Simulation summary

ordered Ta0.5Nb0.5W (Pmmm)
functional: rSCAN
D(E) averaged from about 0.2 eV below to about 0.2 eV above EF: 0.741 states/eV per atom
average band velocity magnitude at EF: 6.257 10⁵ m/s

InBSb2 (R3m)
functional: optB88-vdW
D(E) averaged from about 0.2 eV below to about 0.2 eV above EF: 0.193 states/eV per atom
Voigt–Reuss–Hill shear modulus: 21.81 GPa
aggregate Young's modulus Y (VRH): 56.84 GPa
elastic stiffness constant C11: 68.14 GPa
elastic stiffness constant C12: 33.09 GPa
elastic stiffness constant C13: 32.44 GPa

BaHfInSi2 (Cmmm), on the lattice of BaHfInGe2
functional: DFT-PBEsol
D(E) averaged from about 0.2 eV below to about 0.2 eV above EF: 0.417 states/eV per atom

ordered TiSi0.5Ge0.5 (Pmmm), under an applied pressure of 5 GPa
functional: DFT-r2SCAN
D(E) averaged from about 0.2 eV below to about 0.2 eV above EF: 0.515 states/eV per atom

FeB (iron monoboride) (Pnma), under uniaxial strain of -4.5% in the [100] direction, other dimensions fixed
functional: DFT-PBE
D(E) averaged from about 0.2 eV below to about 0.2 eV above EF: 0.781 states/eV per atom
spin polarization ratio near the Fermi energy: -80.88 %
largest on-site spin moment: 1.103 Bohr magnetons
observed: unstrained FeB (Pnma): ordered moment = 1.1 μB (for Fe, 4 K, magnetisation)

molybdenum rhenium sulfide MoReS4, two-dimensional crystal
functional: DFT-PBE
D(E) averaged from about 0.2 eV below to about 0.2 eV above EF: 0.549 states/eV per atom

CoPdNi2Ge4 (Pm), -3.6% biaxial strain in the (001) plane
functional: r2SCAN+rVV10
D(E) averaged from about 0.2 eV below to about 0.2 eV above EF: 0.312 states/eV per atom

zirconium tantalum silicide ZrTaSi2 (Pmmm)
functional: DFT-PBE
D(E) averaged from about 0.2 eV below to about 0.2 eV above EF: 0.531 states/eV per atom

Au4AgIn2Sn intermetallic (Pmm2), -2.25% strain applied along the [100] axis
functional: DFT-PBEsol
D(E) averaged from about 0.2 eV below to about 0.2 eV above EF: 0.318 states/eV per atom
energy difference ΔE with respect to the unstrained lattice: 1.407 meV/atom
uniaxial stress (tension positive): -0.997 GPa

niobium cobalt silicide NbCoSi (P-62m), +3.38% shear, axes [0001] and [1-100]
functional: DFT (LDA)
D(E) averaged from about 0.2 eV below to about 0.2 eV above EF: 0.839 states/eV per atom
energy difference ΔE with respect to the unstrained lattice: 7.163 meV/atom
τ: 5.293 GPa

tungsten platinum selenide WPtSe4 (P2/m)
functional: DFT-r2SCAN
D(E) averaged from about 0.2 eV below to about 0.2 eV above EF: 0.481 states/eV per atom

ordered Sn0.25Si0.75 (P-4m2), in the GeSi3 lattice
functional: DFT-PBEsol
remark: doubtful
D(E) averaged from about 0.2 eV below to about 0.2 eV above EF: 0.032 states/eV per atom

Mg3Sn intermetallic (P63/mmc)
functional: DFT-PBE
D(E) averaged from about 0.2 eV below to about 0.2 eV above EF: 0.454 states/eV per atom

TaTi3Si3Ge (Pm)
functional: MS2
D(E) averaged from about 0.2 eV below to about 0.2 eV above EF: 0.550 states/eV per atom

MgPtAgGa intermetallic (F-43m)
functional: DFT-r2SCAN
D(E) averaged from about 0.2 eV below to about 0.2 eV above EF: 0.291 states/eV per atom
average band velocity magnitude at EF: 11.19 10⁵ m/s

tantalum zirconium telluride TaZrTe4 (P2/m), in the TaPtTe4 lattice
functional: r2SCAN+rVV10
D(E) averaged from about 0.2 eV below to about 0.2 eV above EF: 0.541 states/eV per atom

PdPtGaAl intermetallic (P4mm), in the PdNiGaAl lattice
functional: DFT-PBEsol
D(E) averaged from about 0.2 eV below to about 0.2 eV above EF: 0.361 states/eV per atom
average band velocity magnitude at EF: 8.506 10⁵ m/s

HgCl (Pm-3m)
functional: r2SCAN+D3(BJ)
D(E) averaged from about 0.2 eV below to about 0.2 eV above EF: 0.888 states/eV per atom
average band velocity magnitude at EF: 3.912 10⁵ m/s
ΔE (vs. I4/mmm phase): 467.5 meV/atom

ordered Sn0.125Si0.375Ge0.5 (R3m), under biaxial strain of -3.6% in the (10-10) plane, other dimensions fixed
functional: DFT (LDA)
D(E) averaged from about 0.2 eV below to about 0.2 eV above EF: 0.088 states/eV per atom
energy difference ΔE with respect to the unstrained lattice: 36.38 meV/atom
⟨σ∥⟩ (tension positive): -7.673 GPa

TiCr3Al2C2 (P3m1), +2.4% uniaxial strain along [11-20], other dimensions held
functional: DFT-PBEsol
D(E) averaged from about 0.2 eV below to about 0.2 eV above EF: 0.617 states/eV per atom
energy difference ΔE with respect to the unstrained lattice: 6.957 meV/atom
uniaxial stress (tension positive): 8.045 GPa

CaBi2Pb intermetallic (P4/mmm), under uniaxial strain of +1% in the [100] direction, other dimensions fixed
functional: TPSS
D(E) averaged from about 0.2 eV below to about 0.2 eV above EF: 0.585 states/eV per atom
average band velocity magnitude at EF: 6.880 10⁵ m/s
energy difference ΔE with respect to the unstrained lattice: 0.378 meV/atom
uniaxial stress (tension positive): 0.491 GPa

GaAl2N2As (P3m1)
functional: DFT-PBE
remark: doubtful
D(E) averaged from about 0.2 eV below to about 0.2 eV above EF: 0.175 states/eV per atom

niobium tungsten telluride NbWTe4 (P-6m2), +3% strain applied along the [1-100] axis
functional: DFT-PBE
D(E) averaged from about 0.2 eV below to about 0.2 eV above EF: 0.551 states/eV per atom

4H hexagonal silver, +1.5% strain applied along the [1-100] axis
functional: DFT-r2SCAN
D(E) averaged from about 0.2 eV below to about 0.2 eV above EF: 0.259 states/eV per atom
average band velocity magnitude at EF: 14.27 10⁵ m/s